{"compound": "Ta5Nb5Mo2", "space_group": "C2/m", "method": "r2SCAN meta-GGA", "volume [Å³ per atom]": 18}
{"compound": "C15 Laves phase BaPt2", "method": "r2SCAN+rVV10", "volume [Å³ per atom]": 21}
{"compound": "tetragonal TmPd15In4", "space_group": "P4/mmm, tetragonal", "method": "r2SCAN meta-GGA", "volume [Å³ per atom]": 16}
{"compound": "AgAuTeSe3", "space_group": "P21/m", "method": "r2SCAN+rVV10", "volume [Å³ per atom]": 25}
{"compound": "tetragonal Zn2SnGeP4", "space_group": "I-4, tetragonal", "method": "r2SCAN meta-GGA", "volume [Å³ per atom]": 21}
{"compound": "HfMoN2", "space_group": "Pnma", "method": "HSE06 hybrid DFT", "volume [Å³ per atom]": 11}
{"compound": "rhombohedral Sc(OH)3 (scandium(III) hydroxide)", "space_group": "R-3, rhombohedral", "method": "HSE06 hybrid DFT", "volume [Å³ per atom]": 9}
{"compound": "Hf8Zr7WO32", "space_group": "P1", "method": "r2SCAN meta-GGA", "volume [Å³ per atom]": 11}
{"compound": "Sc4In2O9", "space_group": "P-3c1", "method": "r2SCAN meta-GGA", "volume [Å³ per atom]": 12}
{"compound": "monoclinic SrFeTeO6", "space_group": "C2, monoclinic", "method": "HSE06 hybrid DFT", "volume [Å³ per atom]": 14}
{"compound": "monoclinic PrMoO4", "space_group": "C2/c, monoclinic", "method": "r2SCAN meta-GGA", "volume [Å³ per atom]": 13}
{"compound": "K2Pd2Sb", "space_group": "R-3m", "method": "r2SCAN+rVV10", "volume [Å³ per atom]": 37}
{"compound": "Sc11CrW12O48", "space_group": "P2/m", "method": "r2SCAN+U", "volume [Å³ per atom]": 12}
{"compound": "cubic Sm3Ga5O12 (SmGG)", "space_group": "Ia-3d, cubic", "method": "HSE06 hybrid DFT", "volume [Å³ per atom]": 12}
{"compound": "Cr8Ti7SnF48", "space_group": "I4/mmm", "method": "r2SCAN+U", "volume [Å³ per atom]": 16}
{"compound": "tetragonal Zr4Cu4Si4As4H", "space_group": "P4mm, tetragonal", "system": "NM calculation", "method": "r2SCAN meta-GGA", "volume [Å³ per atom]": 15}
{"compound": "Heusler Co2MnSi", "method": "r2SCAN meta-GGA", "volume [Å³ per atom]": 11, "expt.": "volume 11.09 Å³/atom (diffraction)"}
{"compound": "La3AlO6", "space_group": "Cmc21", "method": "HSE06 hybrid DFT", "volume [Å³ per atom]": 15}
{"compound": "orthorhombic Pd2Se", "space_group": "Pnma, orthorhombic", "method": "r2SCAN meta-GGA", "volume [Å³ per atom]": 17}
{"compound": "trigonal NiTiTeO6", "space_group": "P-31c, trigonal", "method": "r2SCAN+U", "volume [Å³ per atom]": 11}
{"compound": "cubic Mg6TiO8", "space_group": "Fm-3m, cubic", "method": "r2SCAN+rVV10", "volume [Å³ per atom]": 10}
{"compound": "rhombohedral Ir3Cu", "space_group": "R-3m, rhombohedral", "method": "r2SCAN meta-GGA", "volume [Å³ per atom]": 14}
{"compound": "Y2ZnS4 thiospinel", "method": "r2SCANh", "volume [Å³ per atom]": 24}
{"compound": "tetragonal MgCN2 (magnesium carbodiimide)", "space_group": "I-42d, tetragonal", "method": "r2SCAN+rVV10", "volume [Å³ per atom]": 14}
{"compound": "ScZr3Co2", "space_group": "Fd-3m", "method": "r2SCAN meta-GGA", "volume [Å³ per atom]": 19}
{"compound": "cubic La3SbI3", "space_group": "I4132, cubic", "method": "r2SCAN meta-GGA", "volume [Å³ per atom]": 39, "expt.": "volume 37.27 Å³/atom (diffraction)"}
{"compound": "Sc4Si2N", "space_group": "Pbam", "method": "r2SCAN meta-GGA", "volume [Å³ per atom]": 18}
{"compound": "α-strontium metagermanate", "method": "r2SCAN0", "volume [Å³ per atom]": 16, "expt.": "volume 15.91 Å³/atom (293 K, diffraction)"}
{"compound": "rhombohedral Nd2N", "space_group": "R-3m, rhombohedral", "method": "r2SCAN+rVV10", "volume [Å³ per atom]": 24}
{"compound": "orthorhombic LiCaAs", "space_group": "Pnma, orthorhombic", "method": "HSE06 hybrid DFT", "volume [Å³ per atom]": 20}
{"compound": "zinc-blende ZnSe", "method": "r2SCAN+rVV10", "volume [Å³ per atom]": 22, "expt.": "volume 22.55 Å³/atom (diffraction)"}
{"compound": "Sc2Te", "space_group": "Pnma", "method": "r2SCAN+rVV10", "volume [Å³ per atom]": 23}